crystal, symmetry, case, functional, remark, result, experiment
CaLaLi₄Ge₄, C2/m, -, DFT-PBE, -, enthalpy of formation -0.5 eV/atom, -
WMoSSe₃, Cm, -, PBE+D3(BJ), -, cell parameter a 12.70 Å; cell length b 3.251 Å; c-axis length 5.629 Å; crystallographic density D_x 7.928 g cm⁻³; mean NN distance 2.468 Å; lattice angle β of the conventional cell 98.31 °, -
CsPbBrCl₂ perovskite, P4/mmm, -, PET-OMat-S (machine-learned potential), -, K_0 21 GPa, -
Sc₂O₃, Fdd2, -, PBE+D3(BJ), -, crystallographic density D_x 4.141 g cm⁻³; mean NN distance 2.063 Å; cell parameter a 10.00 Å; cell length b 14.55 Å; c-axis length 3.039 Å; average distance from the Sc site to its 3 nearest neighbors 2.085 Å, "Sc2O3 (body-centred cubic, Ia-3): density 3.864 g/cm³"
Ti3CoPd2Ge3, Amm2, -, DFT-PBE, -, V/N 15 Å3/atom, -
FeCoO2, P4/mmm, "+1.5% biaxial strain in the (001) plane, other dimensions held", DFT-PBEsol, not the ground state, mean NN distance 2.094 Å; d_min(Fe–first shell) 2.094 Å; longest Fe–X distance (X = first-shell neighbor) 2.146 Å, -
HfWN₂, P-6, -0.75% biaxial strain in the (0001) plane, PET-OMat-S (machine-learned potential), -, V/N 12 Å3/atom, -
Ba₂NbRuO₆, Fm-3m, -, DFT-PBE, -, V/N 14 Å3/atom, -
Al₂InGaS₆, P-6m2, -, DFT-PBE, doubtful: the gap is so narrow that the bands may be inverted, direction-averaged hole mass m_h (harmonic mean) 0.088 m0, -
hexagonal CdTe, P6₃mc, -, DFT-HSE06, -, theoretical band-gap energy 1.6 eV, "CdTe (P63mc): band gap 1.47 eV (film, UV-Vis absorption)"
In5AlP6, P-4m2, "+2.4% uniaxial strain along [001], other dimensions held", WC, -, theoretical E_g^dir 0.579 eV, -
Cr3ZrCN3, P3m1, -, DFT-PBEsol, -, mean density of states in a window of roughly ±0.2 eV centred on E_F 0.699 states/eV per atom; spin polarisation in the vicinity of the Fermi level -8.47 %; largest atomic spin magnetic moment 0.139 Bohr magnetons, -
YLuTa₂O₈, P2, -, MACE-MPA-0+D3(BJ) (machine-learned potential), -, K_0 135 GPa, -
WMoSe4, -, "sheet, +1% biaxial strain in its plane", rSCAN, -, direction-averaged hole mass m_h (harmonic mean) 0.497 m0; strain-induced change in total energy 2.615 meV atom⁻¹; average in-plane stress (tensile positive) 1.444 N/m, -
GaWN₂, P6₃/mmc, -, DFT-PBEsol, -, mean density of states in a window of roughly ±0.4 eV centred on E_F 0.352 states/eV per atom, -
Si₁₁C, Pm, -, DFT-r2SCAN, -, cell parameter a 6.456 Å; cell length b 3.721 Å; c-axis length 9.130 Å; crystallographic density D_x 2.430 g cm⁻³; mean NN distance 2.201 Å; lattice angle β of the conventional cell 90.05 °, -